Computed values

Task: estimate the DFT (PBEsol) result for InGa<sub>3</sub>AlAs<sub>2</sub>Sb<sub>3</sub> (space group Cm) (at 6 GPa).
Answer: volume per atom 25 Å³/atom

Task: estimate the TASK result for CdZn4S4Te (space group R3m).
Answer: computed smallest direct gap 1.532 eV

Task: estimate the SevenNet-l3i5 (machine-learned potential) result for Sr<sub>2</sub>CN<sub>2</sub>F<sub>2</sub> (space group P-3m1) (uniaxially strained by -0.5% along [1-100]).
Answer: volume per atom 17 Å³/atom

Task: estimate the DFT (PBEsol) result for CaGeO3 perovskite (space group Pnma) (-2.25% biaxial strain in the (100) plane).
Answer: ε(0) 17
As measured, CaGeO3 (perovskite, Pnma) has a static permittivity of 25 (approximate, decompressed high-pressure phase, infrared reflectivity).

Task: estimate the hybrid DFT (HSE06) result for In2Al2PAs3 (space group P3m1) (+2.4% biaxial strain in the (10-10) plane) (remark: without LO-TO splitting).
Answer: maximum zone-center phonon frequency (no LO-TO splitting) 408 cm^-1

Q: What does SCAN+rVV10 give for KHF<sub>2</sub> (space group R-3m)?
A: The computed band gap E<sub>g</sub> is 7.3 eV.

Q: What does DFT (PBEsol) give for Mg2CdP2 (space group P3m1)?
A: The volume per atom is 20 Å³/atom.

Q: What does MACE-MPA-0 (machine-learned potential) give for BaSrZr2O6 (space group Imm2)?
A: The lowest Γ-point phonon frequency excluding acoustic modes (imaginary reported as negative) is -35.22 cm^-1.

Q: What does N12 give for MoRh<sub>2</sub> (space group P6<sub>3</sub>/mmc)?
A: The enthalpy of formation is 0.0 eV/atom.

Q: What does optB88-vdW give for HfTi3Si2C6 (space group P3m1)?
A: The enthalpy of formation is -0.2 eV/atom.

Q: What does r2SCAN50+SOC give for NaHTe (space group P2<sub>1</sub>/m)?
A: The computed band gap E<sub>g</sub> is 5.0 eV.

Q: What does PET-OMat-S (machine-learned potential) give for NbVIr<sub>2</sub> (space group P4/mmm)?
A: The lowest Γ-point phonon frequency excluding acoustic modes (imaginary reported as negative) is 88.26 cm^-1.

Task: estimate the DFT-LDA result for FeAu<sub>7</sub> (space group Fm-3m) (remark: not the ground state).
Answer: DOS within ~0.2 eV of E<sub>F</sub> 1.125 states/eV per atom, spin polarisation near the Fermi level -71.39 % and maximum local spin moment 2.881 μ_B

Q: What does hybrid DFT (HSE06) give for Ba<sub>2</sub>Pb<sub>2</sub>As<sub>2</sub>O (space group I4/mmm)?
A: The DOS within ~0.2 eV of E<sub>F</sub> is 0.059 states/eV per atom, the Hill-averaged shear modulus G<sub>H</sub> is 27.42 GPa, the Young's modulus E in the Hill approximation is 68.86 GPa, the single-crystal elastic constant C11 is 100.6 GPa, the single-crystal elastic constant C12 is 26.38 GPa and the single-crystal elastic constant C13 is 21.57 GPa.

Q: What does BEEF-vdW give for Pd<sub>2</sub>AuCu<sub>3</sub> (space group P4/mmm)?
A: The enthalpy of formation is -0.1 eV/atom.

Task: estimate the DFT (r2SCAN) result for ordered SrS<sub>0.2</sub>Se<sub>0.8</sub> (space group I4/mmm).
Answer: ε(0) 11

Q: What does DFT (PBEsol) give for Hg4ZnS5 (space group I-4m2) (+0.5% uniaxial strain along [100]) (remark: without LO-TO splitting)?
A: The maximum zone-center phonon frequency (no LO-TO splitting) is 280 cm^-1.

Q: What does optB88-vdW give for CaFe<sub>3</sub>ZnAl (space group P2/m)?
A: The computed band gap E<sub>g</sub> is 0.0 eV.

Q: What does DSH give for KTaO3 (space group Pm-3m) (started as P4mm)?
A: The computed band gap E<sub>g</sub> is 4.4 eV.
Experimentally, it has a band gap of 3.4 eV.

Q: What does OFR2 give for Pb<sub>3</sub>S<sub>2</sub>Se (space group Immm)?
A: The computed band gap E<sub>g</sub> is 0.4 eV.

Task: estimate the WC result for Sc<sub>2</sub>InY<sub>3</sub>N<sub>6</sub> (space group P-3m1) (remark: doubtful: it includes the strain energy of another functional's geometry).
Answer: enthalpy of formation -1.8 eV/atom

Task: estimate the DFT (PBEsol) result for BaMgAg2V2O8 (space group P-3) (+1.5% uniaxial strain along [1-100]).
Answer: volume per atom 13 Å³/atom

Q: What does DFT (PBEsol) give for Ca3Sn (space group Pm-3m)?
A: The volume per atom is 30 Å³/atom.

Q: What does DFT (r2SCAN) give for PtCu (space group P4/nmm) (constrained to the PtAu lattice)?
A: The c-axis resistivity–mean free path product is 16.05 10⁻¹⁶ Ω m².

Q: What does DFT (r2SCAN) give for Zr<sub>2</sub>Cu<sub>2</sub>GeSiP<sub>2</sub> (space group P-4m2)?
A: The phonon contribution to the basal-plane electrical resistivity at 300 K is 12.59 μΩ·cm, the phonon-limited electrical resistivity ρ<sub>c</sub> at 300 K is 37.28 μΩ·cm, the electron-phonon interaction constant lambda is 0.144 and the electronic mean free path ℓ at 300 K is 22.64 nm.

Task: estimate the AM05 result for BeSO4 (space group I-4) (at 3 GPa).
Answer: volume per atom 11 Å³/atom
In experiments on BeSO4 (I-4) at ambient pressure, the volume is 11.59 Å³/atom (diffraction).

Task: estimate the SevenNet-l3i5 (machine-learned potential) result for RbCd<sub>2</sub>BO<sub>3</sub>Br<sub>2</sub> (space group R32).
Answer: lowest Γ-point phonon frequency excluding acoustic modes (imaginary reported as negative) 27.98 cm^-1

Q: What does DFT (PBEsol) give for CoNi<sub>3</sub>In<sub>4</sub> (space group Im-3m)?
A: The lowest Γ-point phonon frequency excluding acoustic modes (imaginary reported as negative) is 56.04 cm^-1.

Task: estimate the B3PW91 result for CsNa2InCl6 (space group R3).
Answer: computed band gap E<sub>g</sub> 5.3 eV

Q: What does DFT (r2SCAN) give for Sc2PdAl6 (space group P-3m1) (on the lattice of Y2PdAl6)?
A: The average nearest-neighbor distance ⟨d<sub>NN</sub>⟩ is 2.657 angstrom and the Sc-site bond length averaged over the 18 nearest neighbours is 3.333 angstrom.

Task: estimate the DFT (r2SCAN) result for Mg<sub>2</sub>NF (space group R-3m).
Answer: computed smallest direct gap 1.278 eV

Task: estimate the hybrid DFT (HSE06) result for spinel MgV<sub>2</sub>O<sub>4</sub> (biaxially strained by +3% in the (001) plane, cell otherwise fixed) (remark: not the ground state).
Answer: net spin moment 0.6 Bohr magnetons per atom